DFT results

Sc2Al (space group P63/mmc) was studied in GGA-PBEsol, where its volume equals 21 Å³/atom. VCo3 (space group P63/mmc) was studied in LDA, where its formation energy equals -0.3 eV/atom. Within GGA-PBEsol, gallium antimonide (GaSb) (remark: without LO-TO splitting) is found to have a highest zone-center phonon frequency of 220 cm-1. When it is measured, the highest zone-centre phonon is 225.6 cm⁻¹ (zinc blende, Raman scattering). Within r2SCANh, cesium arsenide (Cs$_3$As) (space group P6$_3$cm) (on the r2SCAN+rVV10 structure) is found to have a computed band gap of 0.8 eV. C15 ZrCr2 (space group Fd-3m) was studied in LAK, where its volume equals 18 Å³/atom. Measurements on it find a volume of 15.65 Å³/atom (diffraction). Ca2MgSi2O7 (space group P-421m) was studied in HSE06+D3, where its bulk modulus equals 101 GPa. Measurements on Ca2MgSi2O7 (P-421m) find a bulk modulus of 93.5 GPa (powder, synchrotron X-ray diffraction). rutile MnF2 (space group P42/mnm) was studied in LAK (remark: without LO-TO splitting), where its highest zone-center phonon frequency equals 485 cm-1. Experimentally, it has a highest zone-centre phonon of 476 cm⁻¹ (polarized Raman scattering at room temperature). Rh2S3 (space group Pbcn) was studied in r2SCAN+rVV10, where its cohesive energy equals 4.82 eV per atom. Measurements on it find a cohesive energy of 4.61 eV per atom. Within rVV10, orthorhombic NaSc(SeO₃)₂ (space group Pnma) is found to have a lattice constant a of 12.758 Å, a lattice constant b of 5.574 Å and a lattice constant c of 8.218 Å. Experimentally, it has a = 12.807, b = 5.465, c = 8.141 Å (298 K, diffraction, on the paper's own axes). Within HSE, La$_2$O$_2$(SO$_4$) (space group C2/c) is found to have a formation energy of -2.8 eV/atom. Within PBE0, zinc-blende BP (space group F-43m) is found to have a computed band gap of 2.6 eV. Experiment gives it a band gap of 2.0 eV (298 K). neodymium titanium oxide (Nd$_2$Ti$_2$O$_7$) (space group P2$_1$) was studied in LDA, where its volume equals 12 Å³/atom. Experimentally, Nd2Ti2O7 (P21) has a volume of 12.26 Å³/atom (293 K, diffraction). Within r2SCANh, CrOCl (space group Pmmn) is found to have a net magnetic moment of 1.0 μB/atom. Within B3LYP, Ru2TiSi (space group Fm-3m) is found to have a lattice constant a of 6.006 Å. As measured, it has a = 5.96 Å (L2_1, powder, XRD Rietveld refinement). HfAu3 (space group Pmmn) was studied in vdW-DF-cx, where its formation energy equals -0.5 eV/atom. Within r²SCAN, PdGa (space group P213) is found to have a volume of 15 Å³/atom. Experiment gives it a volume of 14.68 Å³/atom (295 K, diffraction). Within RPA, indium iodide (InI) (space group Cmcm) (on the r2SCAN+rVV10 structure) is found to have a formation energy of -0.6 eV/atom. Experiment gives it a formation enthalpy of -27.8 kcal/mol (298 K). cotunnite-type SrH2 (space group Pnma) was studied in rVV10, where its formation energy equals -0.6 eV/atom. When it is measured, the formation enthalpy is -177 kJ/mol (α, PbCl2 type, 298 K). strontium tantalum oxide (SrTa$_2$O$_6$) (space group Pnma) was studied in vdW-DF-cx, where its lattice constant a equals 11.033 Å, its lattice constant b equals 7.635 Å and its lattice constant c equals 5.605 Å. Experimentally, it has a = 11.013, b = 7.632, c = 5.621 Å (diffraction, on the paper's own axes). L12 ScRh$_3$ was studied in vdW-DF-cx, where its lattice constant a equals 3.878 Å. In the lab, it shows a = 3.903 Å (polycrystal). Within HSE, cubic Laves phase LaAl2 (space group Fd-3m) is found to have an isotropic shear modulus of 49.4 GPa, an isotropic Young's modulus of 120 GPa, an isotropic Poisson's ratio of 0.217, an elastic constant C11 of 151 GPa, an elastic constant C12 of 30.8 GPa and an elastic constant C13 of 30.8 GPa. As measured, it has a C11 of 144 GPa. CaSnSiO5 (space group C2/c) was studied in GGA-PBEsol (remark: of the electrons alone, at long wavelengths), where its refractive index equals 1.87 and its birefringence equals 0.0513. In the lab, it shows a refractive index of 1.784 (malayaite, at 589 nm, single value given for biaxial mineral). Within optB86b-vdW, α-V$_2$C is found to have a longitudinal speed of sound of 8.42 km/s, a transverse speed of sound of 4.56 km/s and a Debye temperature of 686 K. When VC0.5 (alloy, orthorhombic, Pbcn) is measured, the Debye temperature is 490 K (calorimetric). alpha-InCl (space group P2$_1$3) was studied in r²SCAN, where its formation energy equals -1.0 eV/atom. When InCl (P213) is measured, the formation enthalpy is -44.6 kcal/mol (single crystal, 298 K).